Y₃ScCu₄ (space group Im3̄m) by r2SCAN meta-GGA (remark: doubtful: the cell and its end members may not have kept one structure) -> YCu–ScCu mixing energy (Pm3̄m endmembers as reference) 22.71 meV atom⁻¹
tetragonal NaTaO₃ (space group P4/mbm) by MACE-MPA-0+D3(BJ) (machine-learned potential) -> Voigt–Reuss–Hill shear modulus 107.7 GPa, E_Hill 258.9 GPa, C11 230.9 GPa, C12 83.00 GPa, C13 67.85 GPa, C33 448.8 GPa
IrNiAs (space group P4/nmm), neutral antisite As on the Ir sublattice, 24-atom cell by DFT (PBE) -> D(E) averaged from about 0.4 eV below to about 0.4 eV above E_F 0.389 states/eV per atom
ZnCl₂ (space group P4₂/nmc), 2D form, 5 layers by vdW-DF-cx -> calculated band gap 3.94 eV
α-GaGeTe, 2D form, 1 layer by PBE+D3(BJ) -> cleavage energy E_cl 0.33 J m⁻²
SnGe₂Te₃ (space group Cm), substitutional Bi impurity at the Sn site, 1 in 4 by DFT (PBE) -> energy of substitution 0.74 eV
Ru₂Cu₃Al₅ (space group P4/mmm), substitutional Zn impurity at the Al site (next to 6 Al and 8 Ru), 1 in 20 by DFT-LDA -> D(E) averaged from about 0.4 eV below to about 0.4 eV above E_F 0.369 states/eV per atom
trigonal Te (space group P3₁21) by PET-OMAD-S (machine-learned potential) -> volume 31.8 Å³ per atom [observed: volume 34.00 Å³/atom (diffraction)]
Ta₂Se (space group P4/nmm), (100) face, 6.7 Å film by DFT (PBE) -> D(E) averaged from about 0.2 eV below to about 0.2 eV above E_F 0.929 states/eV per atom
B1 PbSe, (110) face, 8.6 Å film by DFT (PBE) (remark: doubtful: it includes the strain energy of another functional's geometry) -> surface energy per unit area 0.25 J m⁻²
Ga₃As₂Sb (space group I4̄m2) by HSE06 hybrid DFT (remark: doubtful: the result may owe much to the strain of another method's geometry) -> calculated band gap 0.59 eV
1T-CrTe₂ (space group P3̄m1), 2D form, 2 layers by DFT-LDA -> total magnetic moment per atom 0.81 Bohr magnetons per atom
Cd₄S₃Se (space group P3m1) by DFT (PBE) -> a 4.241 Å, unit cell dimension c 13.83 Å
SnGe₂SiO₈ (space group Cmm2) by r2SCAN meta-GGA -> Voigt–Reuss–Hill shear modulus 144.1 GPa, E_Hill 363.2 GPa
Ni₂GeSi (space group Pmc2₁), (010) face, 11.2 Å film by DFT-LDA -> workfunction 4.71 eV
ZrGeSi (space group C2/c), (001) face, 11.3 Å film by DFT (PBEsol) -> surface energy per unit area 1.77 J m⁻²